Calculated properties

As measured, MnB2 (P6/mmm) has a volume of 7.92 Å³/atom (diffraction). According to r2SCAN, hexagonal MnB₂ (P6/mmm) (no spin) has a V/N of 7 Å3/atom.
At the r²SCAN+rVV10 with HSE06 band edges level, a C49 ZrSi₂ (010) contact on cubic SrO (100) (remark: this method failed a lab check: a barrier's change between two metals on one substrate) shows a Schottky barrier height for electrons of 0.630 eV and a Schottky barrier height for holes of 4.14 eV.
According to r²SCAN+rVV10, stannite-type Ag₂ZnSnS₄ (001) on top of cubic AlP (100) has a W_sep of 1.71 J/m², a d_min (film–substrate) of 2.39 Å and an interface dipole potential step ΔV of -1.31 eV.
At the r²SCAN+rVV10 with HSE06 band edges level, P4/nmm HfSiS(001) on F-43m BP(110) (remark: this method failed a lab check: a barrier's change between two metals on one substrate) shows a Schottky barrier height for electrons of 0.987 eV and a Schottky barrier height for holes of 0.963 eV.